Formula  Symmetry  System  measured  Theory  Theoretical band-gap energy [eV]
PbSnO3 (lead metastannate)  C2/m, monoclinic  -  PbSnO3 (Fd-3m): band gap = 2.8 eV (powder, UV-vis diffuse reflectance)  HSE06 hybrid DFT  3.07
Pd2TeSe6  P-31m  (0001) surface, 4.8 Å film  -  HSE06 hybrid DFT  0.83